Crystal & Symmetry & Case & experiment & Theory & Remark & Result \\
\hline
Nb$_2$NiV & Ama2, no. 40 & [010] axis strained uniaxially by +0.8% & - & r2SCAN+SOC & - & density of states within about 0.2 eV of the Fermi level 1.286 states/eV per atom \\
Cu$_2$Si$_2$U & P4/nmm, no. 129 & ε$_{biax}$ = +1% in the (100) plane & unstrained Cu2Si2U (I4/mmm): ordered moment = 2 μB (for U, neutron powder diffraction) & HSE06 & - & density of states within about 0.2 eV of the Fermi level 0.234 states/eV per atom; spin polarisation near the Fermi level 29.90 %; largest spin moment on one atom 2.012 μB \\
Nb$_5$Ta$_4$ & P$\bar{3}$m1, no. 164 & - & - & WC & - & density of states within about 0.2 eV of the Fermi level 1.381 states/eV per atom \\
Y2Zr2Rh3 & R-3m & - & - & r²SCAN & - & density of states within about 0.2 eV of the Fermi level 0.539 states/eV per atom \\
Ni$_3$Si & Fm$\bar{3}$m, no. 225 & - & - & SCAN+rVV10 & - & density of states within about 0.2 eV of the Fermi level 0.631 states/eV per atom; mean Fermi velocity 4.761 10⁵ m/s \\
In2Pb & Fm-3m & - & - & LDA & doubtful & density of states within about 0.2 eV of the Fermi level 0.259 states/eV per atom \\
AuCaMgSi$_2$ & I$\bar{4}$m2, no. 119 & constrained to the SrMgAuSi$_2$ lattice & - & r2SCAN+rVV10 & - & density of states within about 0.2 eV of the Fermi level 0.209 states/eV per atom \\
NbPt2Se3Te3 & Cm & at 4 GPa & - & GAM & doubtful: the average over energy may be far from the value at the Fermi level itself, and can even change the other way & density of states within about 0.2 eV of the Fermi level 0.526 states/eV per atom \\
N$_4$PdPtY$_4$ & Cmmm, no. 65 & - & - & HSE06 & - & density of states within about 0.2 eV of the Fermi level 0.016 states/eV per atom \\
Nb4Sn3 & I4/mmm & - & - & PBEsol & - & density of states within about 0.2 eV of the Fermi level 0.642 states/eV per atom \\
MnRh & Pmma, no. 51 & - & - & PBEsol+SOC & not the ground state; doubtful & density of states within about 0.2 eV of the Fermi level 0.985 states/eV per atom \\
Hg$_2$Mg$_4$Pd & R$\bar{3}$m, no. 166 & - & - & MS2 & - & density of states within about 0.2 eV of the Fermi level 0.304 states/eV per atom \\
Pt$_5$Yb & Cm, no. 8 & ε$_{biax}$ = +2% in the (001) plane & - & MS-PBEl & - & density of states within about 0.2 eV of the Fermi level 0.866 states/eV per atom \\
MgGa & C2/m & -0.8% uniaxial strain along [001] & - & BEEF-vdW & - & density of states within about 0.2 eV of the Fermi level 0.379 states/eV per atom; mean Fermi velocity 10.77 10⁵ m/s \\
Co$_4$Pt$_5$Zn & P4/mmm, no. 123 & - & - & HSE06 & - & density of states within about 0.2 eV of the Fermi level 0.367 states/eV per atom; spin polarisation near the Fermi level -40.61 %; largest spin moment on one atom 2.374 μB \\
BiO$_6$Pb$_2$Ta & P4/mmm, no. 123 & P = 8 GPa & - & PBEsol & - & density of states within about 0.2 eV of the Fermi level 0.231 states/eV per atom \\